Simulation summary

Task: estimate the LAK result for CuGe4Se3Te2 (space group I4mm).
Answer: density of states within about 0.2 eV of the Fermi level 0.357 states/eV per atom

Q: What does PBEsol+SOC give for MoCoIrGe (space group F-43m)?
A: The calculated band gap is 0.00 eV.

Task: estimate the HSE06 hybrid DFT result for rocksalt SnTe (space group Fm-3m) (uniaxial [001] strain of -1.6%).
Answer: volume 31.6 Å³/atom
In experiments on unstrained SnTe (Fm-3m), the volume is 31.55 Å³/atom (diffraction).

Q: What does rev-vdW-DF2 give for AlGa3Te3Se (space group Cm) ((001) biaxial strain, ε = -1%)?
A: The energy relative to the unstrained cell is 1.835 meV/atom and the mean in-plane stress, positive in tension is -0.937 GPa.

Task: estimate the MACE-MPA-0 (machine-learned potential) result for TiMnCoGa (space group F-43m).
Answer: longitudinal speed of sound in a polycrystal 5.845 km/s, transverse speed of sound in a polycrystal 3.331 km/s and elastic Debye temperature 471.9 K

Task: estimate the DFT (PBEsol) result for SrMnP (space group P4/nmm) (at a pressure of 4.5 GPa).
Answer: volume 19.6 Å³/atom

Q: What does evGW0@r²SCAN give for a two-dimensional structure of WMoS3Se (+2% in-plane uniaxial strain perpendicular to the shortest lattice vector)?
A: The calculated smallest direct gap is 2.647 eV.

Task: estimate the PET-OMat-S (machine-learned potential) result for RuCo4Ga3 (space group P4/mmm).
Answer: volume 12.1 Å³/atom

Q: What does WC give for Lu2ScO2 (space group I4/mmm) (in the unit cell of Lu2BiO2)?
A: The density of states within about 0.2 eV of the Fermi level is 1.132 states/eV per atom.

Task: estimate the r2SCAN meta-GGA result for SrMg3PbN4 (space group Cm) ([001] axis strained by +3%, remaining dimensions unchanged).
Answer: mean distance to the nearest neighbour 2.168 Å, shortest distance from N to its first shell of neighbours 2.055 Å and longest distance from N to its first shell of neighbours 2.427 Å

Task: estimate the PET-MAD-S 1.6 (machine-learned potential) result for Cu5Sn4 (space group I4/mmm).
Answer: lowest optical phonon at the zone centre (negative if imaginary) -73.38 cm⁻¹

Task: estimate the r²SCAN+rVV10 result for NiCo3Ge3Si (space group R3).
Answer: calculated band gap 0.00 eV